DFT results

Within DFT-r2SCAN, Sr₂MnSnO₆ (I4/m) (+2.4% biaxial strain in the (001) plane, other dimensions held) is found to have a magnetic moment of 0.30 Bohr magnetons per atom. La₂MnO₄ (I4/mmm) was studied in r2SCAN+rVV10, where its magnetic moment equals 0.00 Bohr magnetons per atom. Within optB86b-vdW+SOC, VWO₅ (Amm2) is found to have a magnetic moment of 0.12 Bohr magnetons per atom. MnGa (Cmcm) was studied in vdW-DF-cx, where its magnetic moment equals 1.23 Bohr magnetons per atom. Ni₂PbO₄ (Fd-3m) was studied in MS2, where its magnetic moment equals 0.57 Bohr magnetons per atom. Ba₂SrMn₂O₈ (R-3m) was studied in LDA+U, where its magnetic moment equals 0.31 Bohr magnetons per atom. GeCu₂O₄ (Fddd) (+2% biaxial strain in the (110) plane) was studied in rMS-RPBEl, where its magnetic moment equals 0.00 Bohr magnetons per atom. VMoF6 (R-3) was studied in OFR2, where its magnetic moment equals 0.62 Bohr magnetons per atom. Within PBEsol+SOC, OsAlCl₆ (R-3m) (remark: not the ground state) is found to have a magnetic moment of 0.00 Bohr magnetons per atom. BaVNiAs₂ (I-4m2) (on the lattice of BaVNiP2) was studied in DFT (LDA), where its magnetic moment equals 0.19 Bohr magnetons per atom. Within DFT-r2SCAN, Co₅Pd (P-3m1) is found to have a magnetic moment of 1.61 Bohr magnetons per atom. Within DFT-r2SCAN, Ni8Sn (I4/mmm) (-3% biaxial strain in the (001) plane) is found to have a magnetic moment of 0.43 Bohr magnetons per atom. Within PBEsol+SOC, HfVSi₂O₇ (C2) (at 3 GPa) is found to have a magnetic moment of 0.27 Bohr magnetons per atom. In experiments on CeCuGe (P63/mmc), the saturation moment per atom is 0.4 μB (powder, 4.2 K, magnetization to 35 T extrapolated to zero field). CeCuGe (P6₃/mmc) was studied in AM05, where its magnetic moment equals 0.30 Bohr magnetons per atom. Fe2CrCSn (P4/mmm) was studied in mBEEF, where its magnetic moment equals 1.28 Bohr magnetons per atom. NaTbO₂ (I4₁/amd) was studied in DFT-HSE06, where its magnetic moment equals 1.50 Bohr magnetons per atom.